Calculated properties

formula  symmetry  case  theory  result  experiment
hexagonal niobium sulfide NbS  P-6m2  -  r²SCAN  volume 15.6 Å3/atom  volume 15.55 Å³/atom (diffraction)
wurtzite SiC  -  +1.5% equibiaxial strain in (0001), other strain components zero  CHGNet 0.3.0 (machine-learned potential)  lowest optical phonon frequency at Γ (imaginary shown as negative) 154.8 1/cm  -